DFT results

α-GeSe in No. 62, (001)-plane biaxial strain: +3%
functional: r2SCAN+rVV10
cell volume per atom: 24.3 Å^3/atom
observed: unstrained GeSe (Pnma): volume = 22.57 Å³/atom (diffraction)

Ta2Cu3 in No. 129
functional: DFT (LDA)
DOS near E_F (about ±0.2 eV): 0.723 states/eV per atom

Li2MgHgN2 in No. 160
functional: PET-OMat-S (machine-learned potential)
minimum optical phonon frequency ω_min at the Γ point (imaginary modes negative): 106.0 cm-1

Pb2ZnF6 in No. 139
functional: DFT (PBEsol)
conduction-band effective mass: 0.81 mₑ

Ni8AuInSn2 in No. 156, at p = 4 GPa
functional: hybrid DFT (HSE06)
DOS near E_F (about ±0.4 eV): 0.423 states/eV per atom

HfSe2 in Pca21
functional: BLYP
conduction-band effective mass: 1.12 mₑ

ZrTa2Fe3 in P4/mmm, no spin
functional: BEEF-vdW
cell volume per atom: 14.9 Å^3/atom

ReSSe in No. 8
functional: rev-vdW-DF2
DOS near E_F (about ±0.2 eV): 0.441 states/eV per atom
isotropic shear modulus μ (Hill approximation): 26.68 GPa
VRH-averaged elastic modulus E: 67.91 GPa
ν (Hill average): 0.273

Sr2Mg2AgAu3Zn2 in C2
functional: DFT (PBEsol)
DOS near E_F (about ±0.2 eV): 0.468 states/eV per atom

TiN in No. 194
functional: DFT (r2SCAN)
DOS near E_F (about ±0.4 eV): 0.433 states/eV per atom
total energy with respect to the WC structure type: -110.4 meV per atom

NaLuCo4O8 in No. 216
functional: DFT (r2SCAN)
calculated VBM–CBM gap: 1.65 eV

CoCuIn in No. 107
functional: DFT (PBEsol)
E_f: 0.19 eV/atom